{"compound": "Ta4Fe2N", "space_group": "Fd-3m", "method": "r²SCAN", "largest atomic moment [μB]": 2.37, "magnetisation [T]": 0.54, "size of the spin polarisation at Fermi level [%]": 4, "lead of parallel spins over the best other order [meV per magnetic atom]": 30}
{"compound": "Co3Si", "space_group": "P63/mmc", "method": "r²SCAN", "largest atomic moment [μB]": 1.43, "magnetisation [T]": 1.09, "size of the spin polarisation at Fermi level [%]": 25, "lead of parallel spins over the best other order [meV per magnetic atom]": 16}
{"compound": "Zr15NbO32", "space_group": "I222", "method": "r²SCAN", "remark": "the magnetic order is undecided", "largest atomic moment [μB]": 0.47, "magnetisation [T]": 0.02, "lead of parallel spins over the best other order [meV per magnetic atom]": 0.0}
{"compound": "La3O3Se", "space_group": "C2/m", "method": "r2SCAN+rVV10", "remark": "the magnetic order is undecided", "largest atomic moment [μB]": 0.08, "magnetisation [T]": 0.07, "size of the spin polarisation at Fermi level [%]": 36}
{"compound": "Ti2GaO", "space_group": "P63/mmc", "method": "r²SCAN", "remark": "the magnetic order is undecided", "largest atomic moment [μB]": 0.19, "magnetisation [T]": 0.00, "size of the spin polarisation at Fermi level [%]": 0.00, "lead of parallel spins over the best other order [meV per magnetic atom]": -1}
{"compound": "NiCd4In7Sn4As16", "space_group": "I-4", "method": "r2SCAN+rVV10", "largest atomic moment [μB]": 1.06, "magnetisation [T]": 0.00, "size of the spin polarisation at Fermi level [%]": 0.00, "lead of parallel spins over the best other order [meV per magnetic atom]": -73}
{"compound": "Ti7Re(CO3)16", "space_group": "P-1", "method": "r²SCAN", "remark": "the magnetic order is undecided", "largest atomic moment [μB]": 1.39, "magnetisation [T]": 0.04, "lead of parallel spins over the best other order [meV per magnetic atom]": 0.0}
{"compound": "BaSrYWO6", "space_group": "P-1", "method": "r2SCAN+rVV10", "remark": "the magnetic order is undecided", "largest atomic moment [μB]": 0.46, "magnetisation [T]": 0.08, "lead of parallel spins over the best other order [meV per magnetic atom]": 3}
{"compound": "RbScBr3", "space_group": "P63/mmc", "method": "r2SCAN+rVV10", "largest atomic moment [μB]": 0.33, "magnetisation [T]": 0.00, "size of the spin polarisation at Fermi level [%]": 0.00, "lead of parallel spins over the best other order [meV per magnetic atom]": -4}
{"compound": "VSi31O64", "space_group": "C2", "method": "r²SCAN", "remark": "the magnetic order is undecided", "largest atomic moment [μB]": 0.74, "magnetisation [T]": 0.01}
{"compound": "Cs2MnCl6", "space_group": "Fm-3m", "method": "r2SCAN+U+rVV10", "largest atomic moment [μB]": 3.17, "magnetisation [T]": 0.00, "lead of parallel spins over the best other order [meV per magnetic atom]": -2}
{"compound": "TiCd5", "space_group": "Cmmm", "method": "r²SCAN", "largest atomic moment [μB]": 1.30, "magnetisation [T]": 0.00, "size of the spin polarisation at Fermi level [%]": 0.00, "lead of parallel spins over the best other order [meV per magnetic atom]": -46}
{"compound": "CrMnB3", "space_group": "Cmcm", "method": "r²SCAN", "largest atomic moment [μB]": 2.69, "magnetisation [T]": 0.00, "size of the spin polarisation at Fermi level [%]": 0.00, "lead of parallel spins over the best other order [meV per magnetic atom]": -44}
{"compound": "Ag8Cu8Hg7MnGe8S32", "space_group": "I-4", "method": "r²SCAN", "remark": "the magnetic order is undecided", "largest atomic moment [μB]": 4.23, "magnetisation [T]": 0.04, "lead of parallel spins over the best other order [meV per magnetic atom]": 0.0}
{"compound": "Dy2MnSbO7", "space_group": "Imma", "method": "r2SCAN+U", "remark": "4f moments left out; the magnetic order is undecided", "largest atomic moment [μB]": 3.42, "magnetisation [T]": 0.00, "lead of parallel spins over the best other order [meV per magnetic atom]": -1}
{"compound": "Gd3Mo6SbO24", "space_group": "P1", "method": "r²SCAN", "remark": "the magnetic order is undecided", "largest atomic moment [μB]": 6.89, "magnetisation [T]": 0.52, "lead of parallel spins over the best other order [meV per magnetic atom]": 0.0}
{"compound": "Ag8Cu8Hg8Ge7VS32", "space_group": "I-4", "method": "r²SCAN", "remark": "the magnetic order is undecided", "largest atomic moment [μB]": 1.00, "magnetisation [T]": 0.01, "lead of parallel spins over the best other order [meV per magnetic atom]": 0.0}
{"compound": "BaLa2Mn6Si6", "space_group": "I4/mmm", "method": "r²SCAN", "largest atomic moment [μB]": 3.56, "magnetisation [T]": 0.00, "size of the spin polarisation at Fermi level [%]": 0.00, "lead of parallel spins over the best other order [meV per magnetic atom]": -158}
{"compound": "Bi7Ga16MoS32", "space_group": "I4", "method": "r²SCAN", "remark": "the magnetic order is undecided", "largest atomic moment [μB]": 2.17, "magnetisation [T]": 0.03, "lead of parallel spins over the best other order [meV per magnetic atom]": 0.0}
{"compound": "Ba2DyCu2CoO7", "space_group": "Ima2", "method": "r²SCAN", "remark": "4f moments left out", "largest atomic moment [μB]": 2.61, "magnetisation [T]": 0.00, "size of the spin polarisation at Fermi level [%]": 0.00, "lead of parallel spins over the best other order [meV per magnetic atom]": -55}
{"compound": "CaFe31", "space_group": "Fm-3m", "method": "r²SCAN", "largest atomic moment [μB]": 2.83, "magnetisation [T]": 2.45, "size of the spin polarisation at Fermi level [%]": 73, "lead of parallel spins over the best other order [meV per magnetic atom]": 38}
{"compound": "Tm2V3Ge4", "space_group": "Pnma", "method": "r²SCAN", "remark": "4f moments left out", "largest atomic moment [μB]": 1.39, "magnetisation [T]": 0.08, "size of the spin polarisation at Fermi level [%]": 33, "lead of parallel spins over the best other order [meV per magnetic atom]": -44}
{"compound": "Ag8RuSb7S8", "space_group": "P1", "method": "r2SCAN+rVV10", "remark": "the magnetic order is undecided", "largest atomic moment [μB]": 0.59, "magnetisation [T]": 0.02, "lead of parallel spins over the best other order [meV per magnetic atom]": 0.0}
{"compound": "La12Ag3MgGe4S28", "space_group": "P3", "method": "r2SCANh", "remark": "the magnetic order is undecided", "largest atomic moment [μB]": 0.16, "magnetisation [T]": 0.01}
{"compound": "Fe7In(PO4)8", "space_group": "P1", "method": "r2SCAN+U", "remark": "the magnetic order is undecided", "largest atomic moment [μB]": 3.86, "magnetisation [T]": 0.08, "lead of parallel spins over the best other order [meV per magnetic atom]": -14}
{"compound": "NiIn7V8O32", "space_group": "C2/m", "method": "r²SCAN", "remark": "the magnetic order is undecided", "largest atomic moment [μB]": 1.98, "magnetisation [T]": 0.05, "lead of parallel spins over the best other order [meV per magnetic atom]": 0.0}
{"compound": "Mo7TeBr16Cl8", "space_group": "Cm", "method": "r2SCAN+U+rVV10", "remark": "the magnetic order is undecided", "largest atomic moment [μB]": 2.13, "magnetisation [T]": 0.03, "lead of parallel spins over the best other order [meV per magnetic atom]": -102}
{"compound": "Fe5(PO4)4", "space_group": "P-1", "method": "r²SCAN", "largest atomic moment [μB]": 3.65, "magnetisation [T]": 0.00, "lead of parallel spins over the best other order [meV per magnetic atom]": -35}
{"compound": "Bi12NiO20", "space_group": "I23", "method": "r²SCAN", "remark": "the magnetic order is undecided", "largest atomic moment [μB]": 1.96, "magnetisation [T]": 0.09, "size of the spin polarisation at Fermi level [%]": 100, "lead of parallel spins over the best other order [meV per magnetic atom]": 2}
{"compound": "VAu5", "space_group": "C2/m", "method": "r²SCAN", "largest atomic moment [μB]": 2.50, "magnetisation [T]": 0.00, "size of the spin polarisation at Fermi level [%]": 0.00, "lead of parallel spins over the best other order [meV per magnetic atom]": -65}
{"compound": "Hf2CdBi2", "space_group": "I4/mmm", "method": "r²SCAN", "remark": "the magnetic order is undecided", "largest atomic moment [μB]": 0.20, "magnetisation [T]": 0.06, "size of the spin polarisation at Fermi level [%]": 11, "lead of parallel spins over the best other order [meV per magnetic atom]": -0.2}
{"compound": "KFeO2", "space_group": "Immm", "lab value": "KFeO2 (Pbca): ordered moment 3.91 μB (for Fe)", "method": "r2SCAN+U", "largest atomic moment [μB]": 3.69, "magnetisation [T]": 0.00, "lead of parallel spins over the best other order [meV per magnetic atom]": -176}